Simulation summary

Within rVV10, copper(I) dicyanamide (CuC2N3) (Cmcm) (biaxially strained by -1% in the (010) plane) (remark: doubtful: it relaxed to a cell whose proportions differ from the given one's by over 8%) is found to have a volume of 13.2 Å³ per atom. NaLiMgS2 (P3m1) was studied in GGA-PBEsol, where its volume equals 19.3 Å³ per atom. WGe5C6 (C222) (at 12 GPa) was studied in GGA-PBEsol, where its volume equals 11.6 Å³ per atom. GeTi2SiSb2 (P-4m2) was studied in r²SCAN, where its volume equals 18.4 Å³ per atom. Within HSE, CaCdAsH (P63mc) is found to have a volume of 20.4 Å³ per atom. KMgCuSe2 (P2/c) (P = 4 GPa) was studied in r²SCAN, where its volume equals 22.9 Å³ per atom. AgIn (P4/nmm) was studied in GGA-PBEsol, where its volume equals 20.4 Å³ per atom. Within HSE03+SOC, Ti4C2SSe (P-6m2) is found to have a volume of 12.7 Å³ per atom. Li2InGaSe4 (I-4) was studied in r²SCAN, where its volume equals 24.8 Å³ per atom. antifluorite Na2Se (Fm-3m) was studied in DFT-LDA, where its volume equals 24.5 Å³ per atom. As measured, Na2Se (Fm-3m) has a volume of 26.31 Å³/atom (diffraction). Na2RaSiS4 (I-42m) was studied in OFR2, where its volume equals 24.6 Å³ per atom. Within rVV10, V2SSe2Te (P3m1) is found to have a volume of 21.6 Å³ per atom. Within HISS, LaAg2GeSi (I4mm) is found to have a volume of 20.3 Å³ per atom. YSc2In3Te6 (C2/m) was studied in GGA-PBEsol, where its volume equals 30.1 Å³ per atom. Within GGA-PBEsol, Pt2CuB (Imma) is found to have a volume of 12.4 Å³ per atom. YZr2Au (P4mm) was studied in SCAN, where its volume equals 23.4 Å³ per atom. MgCd3 (Pm-3m) was studied in r²SCAN, where its volume equals 21.1 Å³ per atom. Experiment gives MgCd3 (P63/mmc) a volume of 21.22 Å³/atom (diffraction). Within r²SCAN+D3(BJ)-ATM, aluminum (Al) (Cmcm) is found to have a volume of 17.0 Å³ per atom. In the lab, Al (Fm-3m) shows a volume of 16.60 Å³/atom (diffraction). Within optB88-vdW, lead hafnate (PbHfO3) (R3m) (P = 5 GPa) is found to have a volume of 14.1 Å³ per atom. As measured, PbHfO3 (Pbam) at ambient pressure has a volume of 13.97 Å³/atom (diffraction). RhPd (I41/amd) was studied in HSE, where its volume equals 14.1 Å³ per atom. In3NAs2 (P3m1) was studied in HSE, where its volume equals 23.8 Å³ per atom. Within SevenNet-l3i5 (machine-learned potential), BaZrAs2O8 (P-3m1) is found to have a volume of 17.2 Å³ per atom. ScZrZn (P4/nmm) was studied in GGA-PBEsol, where its volume equals 19.8 Å³ per atom. Within BLYP, InTe (Fm-3m) is found to have a volume of 34.3 Å³ per atom. As measured, it has a volume of 29.22 Å³/atom (diffraction). beryllium telluride (BeTe) (P42/mnm) was studied in DFT-LDA, where its volume equals 22.5 Å³ per atom. NiAs-type barium oxide was studied in AM05, where its volume equals 20.2 Å³ per atom. Within r²SCAN+D3(BJ), Hf2Pt2TlSb (I-42d) is found to have a volume of 21.3 Å³ per atom. GaBiTe2 (R-3m) was studied in AM05, where its volume equals 29.8 Å³ per atom. Within optB88-vdW, Mg2SSe (R-3m) is found to have a volume of 19.6 Å³ per atom. PbSn4Te5 (R-3m) was studied in PET-OMat-S (machine-learned potential), where its volume equals 33.4 Å³ per atom. Within HSEsol, Cd3ZnSe4 (R3m) (P = 4 GPa) is found to have a volume of 24.9 Å³ per atom. Within TM, Mn2FeOsSi8 (I4/mmm) is found to have a volume of 13.0 Å³ per atom.